Crystal, Space group, System, Theory, Remark, Result, measured
hexagonal LaCl3, P63/m, "neutral La vacancy, 24-atom cell, La-rich", r2SCAN+rVV10, doubtful: it includes the strain energy of another functional's geometry, defect formation enthalpy ΔH_f 14.30 eV, -
BiIn, P6₃/mmc, -, PET-MAD-S 1.6 (machine-learned potential), doubtful: it relaxed to a cell whose proportions differ from the given one's by over 8%, V/N 31.3 Å³/atom, BiIn (P4/nmm): volume 29.88 Å³/atom (diffraction)
Co₉Pd₅, P3m1, -, MACE-MPA-0 (machine-learned potential), -, Voigt–Reuss–Hill shear modulus 77.07 GPa; polycrystalline Young's modulus (Hill) 202.4 GPa; elastic stiffness constant C11 299.1 GPa; elastic stiffness constant C12 141.9 GPa; elastic stiffness constant C13 102.8 GPa; elastic stiffness constant C33 332.4 GPa, -
BaN₈Si₆, Imm2, "carbon substituting for nitrogen (site 1 of 3), dopant: C, 12.5%", r2SCAN, -, net magnetic moment of the simulation cell (spin only) 1 μ_B; largest local spin magnetic moment μ_spin 0.338 μ_B, -
Ta4NbVN6, P3, -, SCAN, -, heat of formation -1.29 eV/atom, -
N₂TaTi(10-10) slab, P-3m1, t_film = 12.7 Å, r2SCAN+SOC, doubtful: it includes the strain energy of another functional's geometry, surface energy per unit area 2.08 J/m^2, -
WTe2, Pmn21, "sheet, 2 layers", PBE+D3(BJ), -, electron work function 4.35 eV, "WTe2 (Pmn21): work function 4.9 eV ((001) face, laser ARPES)"
Bi₂Ca(001) slab, Cmcm, t_film = 11.3 Å, rSCAN, -, electron work function 3.93 eV, -